Simulation summary

Hf3Ti2Ge3 (P63/mcm), Ga substituting for Ge, 1 in 12 by HSE06 => electronic density of states near the Fermi level (within about 0.4 eV) 0.380 states/eV per atom
monoclinic Mg$_2$Zn$_2$Te$_3$Se (Pm) by r2SCAN => heat of formation -0.87 eV/atom
hexagonal lanthanum nickel indium sulfide (La$_3$NiInS$_7$) (P6$_3$) by LDA (remark: not the ground state) => largest single-site spin moment (m$_{max}$) 1.153 μ_B
Cu2ZnGeS2Se2 (Pmn21, No. 31) by r2SCAN => calculated largest spacing between adjacent energy levels near the Fermi level 0.634 eV, calculated gap between the highest occupied and lowest unoccupied levels 0.634 eV [observed: Cu2ZnGeS2Se2 (alloy, I-4): band gap 1.69 eV (film, external quantum efficiency edge)]
trigonal ZrNiAuAl intermetallic (P-3m1), (10-10) face, 11.0 Å film by HISS+SOC => E$_{vac}$ − E$_F$ 3.78 eV
Nb3WNi4Ge4 (Pm) by HSE06 => heat of formation -0.46 eV/atom
tetragonal hafnium germanide (Hf$_2$Ge) (I4/mcm), Nb-for-Hf substitution, 1 in 16 by MS-B86bl => electronic density of states near the Fermi level (within about 0.4 eV) 0.421 states/eV per atom
Zr4GeC2As, (11-20) film, about 8 Å thick, with Sc for the outermost Zr by PBEsol => electronic density of states near the Fermi level (within about 0.2 eV) 0.441 states/eV per atom
rhombohedral NaHS (R3m), (11-20) face, 11.1 Å film by HSE06 => calculated band-gap energy 4.20 eV
Sc3GeN (P4/mbm), (100) surface, 6.1 Å film by HSE06 => E$_{vac}$ − E$_F$ 2.77 eV
rhombohedral Ti$_3$S$_2$SeTe$_3$ (R3) by r2SCAN+D3(BJ) => heat of formation -1.17 eV/atom
hexagonal vanadium molybdenum nitride (VMo$_3$N$_4$) (P-6m2) by TPSS => electronic density of states near the Fermi level (within about 0.4 eV) 0.367 states/eV per atom
L12 NbRu3 (Pm-3m), Zn substituting for Nb, 1 in 8 by PBEsol => substitution energy E$_{sub}$ 1.88 eV
tetragonal RuNi$_2$Ga$_3$ intermetallic (P4/mmm), (101) face, 8.4 Å film by HISS+SOC => electronic density of states near the Fermi level (within about 0.2 eV) 0.271 states/eV per atom
monoclinic potassium zirconium fluoride (K$_2$ZrF$_6$) (C2/c), (010) face, 11.4 Å film by PBEsol => calculated minimum vertical band gap 5.804 eV
orthorhombic LaSeCl (Pnma), neutral interstitial Cl, 24-atom cell, from the pure elements by rSCAN (remark: doubtful: it includes the strain energy of another functional's geometry) => E$_{form}$ 1.97 eV
tetragonal Y$_5$Sn$_3$ intermetallic (I4/mcm) by r2SCAN => calculated band-gap energy 0.00 eV
orthorhombic ordered Sn$_{0.25}$Ge$_{0.125}$Si$_{0.625}$ (Cmm2), neutral antisite Sn on the Ge sublattice, 32-atom cell, from the pure elements by r2SCAN => E$_{form}$ 0.38 eV
trigonal palladium telluride (PdTe$_2$) (P-3m1), Be-for-Pd substitution, 1 in 9 by AM05 => electronic density of states near the Fermi level (within about 0.4 eV) 0.474 states/eV per atom
tetragonal yttrium platinum arsenide (YPt$_3$As) (I4mm), (100) face, 8.0 Å film by LDA => E$_{vac}$ − E$_F$ 4.05 eV
hexagonal Be$_2$Ru intermetallic (P6$_3$/mmc), neutral Be vacancy (site 1 of 2), 36-atom cell by LDA => electronic density of states near the Fermi level (within about 0.4 eV) 0.660 states/eV per atom
rhombohedral cobalt zinc carbide (Co$_3$ZnC) (R-3m), Ga-for-Zn substitution, 1 in 7 by BEEF-vdW => electronic density of states near the Fermi level (within about 0.4 eV) 0.899 states/eV per atom, spin polarization P close to the Fermi level -26.41 %, M$_{tot}$ per cell 6.787 μ_B, largest single-site spin moment (m$_{max}$) 0.402 μ_B
tetragonal MgIn$_4$Ga$_4$ intermetallic (I4/mmm) by HSE06 (remark: doubtful: it includes the strain energy of another functional's geometry) => heat of formation 0.03 eV/atom
tetragonal NbV$_5$Mo$_2$ intermetallic (I4/mmm), neutral antisite Nb on the vanadium sublattice (next to 8 V), 32-atom cell by HSE06 => electronic density of states near the Fermi level (within about 0.4 eV) 1.059 states/eV per atom